- RbBiCl3F in Cm, No. 8: DFT (PBEsol) (remark: doubtful) mean atomic volume 29.5 Å^3/atom
- AuGaTe2 in I-42d, No. 122: LAK mean atomic volume 31.9 Å^3/atom
- Sc2TaNbGe2 in P-4m2, No. 115: LAK mean atomic volume 19.6 Å^3/atom
- Cr3N2 in R-3m, No. 166: hybrid DFT (HSE06) mean atomic volume 8.5 Å^3/atom
- NaLaIn2Cl6 in R3, No. 146: DFT (r2SCAN) mean atomic volume 31.7 Å^3/atom
- NaCl-type aluminium arsenide: OFR2 mean atomic volume 18.1 Å^3/atom; vs measured: AlAs (F-43m): volume 22.67 Å³/atom (diffraction)
- Ra2YMoO6 in Fm-3m, No. 225, biaxially strained by -0.75% in the (001) plane: r2SCAN+rVV10 mean atomic volume 14.9 Å^3/atom
- Sr4NiAu in P4/mmm, No. 123: DFT (r2SCAN) mean atomic volume 35.1 Å^3/atom